Calculated properties

Q: What does r2SCAN give for monoclinic Co3NiAs8 (space group Cm, No. 8)?
A: The mass density is 7.42 g/cm^3, the decomposition energy (negative if stable) is 14 meV atom⁻¹, the atomisation energy per atom is 3.74 eV atom⁻¹ and the DOS at E_F is 0.19 per eV per atom.

Q: What does r2SCAN give for tetragonal ordered SrW0.5Mo0.5O4 (space group I-4, No. 82)?
A: The magnetic moment per atom is 0.00 μ_B/atom.

Q: What does r²SCAN+rVV10 give for orthorhombic CsAgI2 (space group Cmcm, No. 63)?
A: The ΔH_f is -1.03 eV atom⁻¹.

Q: What does r2SCAN give for a (001)-oriented surface of orthorhombic Mg3Ni4P4 (space group Immm, No. 71) (no spin)?
A: The surface formation energy is 1.00 J/m².

Task: estimate the HSE06 result for trigonal Li6Mo2Te3Se4 (space group P312, No. 149).
Answer: calculated energy gap 0.96 eV

Q: What does r²SCAN+rVV10 give for a H interstitial defect (H_i) in NaCl-type TmSb (remark: 4f moments left out)?
A: The E_b of one added H atom is -0.99 eV, the change in cell volume induced by one extra hydrogen atom is -1.3 Å3 and the net spin moment change of the simulation cell after inserting one hydrogen atom is 0.00 μB.

Task: estimate the r2SCAN result for a (0001)-oriented surface of trigonal Sc5Hf2Cd2B12 (space group P-3m1, No. 164).
Answer: surface formation energy 0.76 J/m²

Q: What does r2SCAN give for orthorhombic Cs2GeSb2 (space group Ibam, No. 72)?
A: The elastic shear modulus is 5 GPa and the elastic modulus is 14 GPa.

Task: estimate the r²SCAN+D4 result for a (001)-oriented surface of monoclinic ThGeSe3 (space group P2_1/m, No. 11).
Answer: surface formation energy 0.21 J/m²

Task: estimate the r²SCAN+rVV10 result for tetragonal ZnBe3O4 (space group I-42m, No. 121).
Answer: magnetic moment per atom 0.00 μ_B/atom

Q: What does r2SCAN give for monoclinic OsSi2 (space group C2/m, No. 12)?
A: The ΔH_f is -0.41 eV atom⁻¹.
Experimentally, OsSi2 (Cmce) has a formation enthalpy of -114.7 kJ/mol.

Task: estimate the r2SCAN result for rhombohedral InNb2CS2 (space group R-3m, No. 166).
Answer: mass density 5.82 g/cm^3, decomposition energy (negative if stable) 1 meV atom⁻¹, atomisation energy per atom 5.71 eV atom⁻¹ and DOS at E_F 0.31 per eV per atom

Task: estimate the r²SCAN+rVV10, against HSE06's band edges result for Be on Al's site in AlSBr (space group Pmmn).
Answer: E_A − E_V 1.01 eV and deepest defect level measured from the nearest band edge 1.01 eV

Task: estimate the r2SCAN result for monoclinic B2S3 (space group Cc, No. 9).
Answer: atomic volume 14.2 Å³/atom
As measured, B2S3 (P21/c) has a volume of 20.04 Å³/atom (diffraction).

Task: estimate the r2SCAN result for the (010) surface of Cu6PtO8 (space group Pmmm).
Answer: surface formation energy 0.72 J/m²

Q: What does r²SCAN+rVV10 give for a (0001)-oriented surface of hexagonal CsNb3O6 (space group P-62m, No. 189)?
A: The surface formation energy is 0.43 J/m².

Q: What does r2SCAN give for a (02-21)-oriented surface of rhombohedral Lu6MgPt7 (space group R-3, No. 148)?
A: The surface formation energy is 1.37 J/m².

Q: What does HSE06 give for RbCu9ZnMnSb4S13 (space group C2) (remark: the magnetic order is undecided)?
A: The largest local moment is 4.26 μB, the volume magnetization μ_0M is 0.10 T and the energy of the lowest non-ferromagnetic order relative to the ferromagnetic state is -0.2 meV per magnetic atom.

Task: estimate the HSE06+D3 result for rhombohedral CdAlSbSe (space group R3m, No. 160).
Answer: atomic volume 27.8 Å³/atom

Task: estimate the r²SCAN+U result for a H interstitial defect (H_i) in cubic V2SiO4 (space group Fd-3m, No. 227).
Answer: E_b of one added H atom -2.16 eV, change in cell volume induced by one extra hydrogen atom 4.2 Å3 and net spin moment change of the simulation cell after inserting one hydrogen atom 1 μB

Task: estimate the the RPA on two polymorphs (on r²SCAN's orbitals) result for tetragonal ordered Ta0.5Nb0.5C (space group I4_1/amd, No. 141).
Answer: RPA total-energy difference with respect to the other phase (positive if this one is higher) 20 meV atom⁻¹

Q: What does HSE06 give for HAs3O8 (space group P1)?
A: The calculated energy gap is 4.47 eV.

Q: What does r²SCAN+rVV10 give for orthorhombic CoTe3 (space group Pnnm, No. 58)?
A: The atomic volume is 24.1 Å³/atom.

Q: What does r²SCAN+D4 give for Y2Cu2O2(OH)SeS (space group R-3m)?
A: The mass density is 5.26 g/cm^3, the decomposition energy (negative if stable) is 29 meV atom⁻¹ and the DOS at E_F is 0.23 per eV per atom.